How well do first-principles methods describe PNH2F2 (P21/c)?

Volume: calculated: r²SCAN+D4 11.57 Å³/atom; r²SCAN+rVV10 11.26 Å³/atom | experiment: 12.36 Å³/atom (diffraction)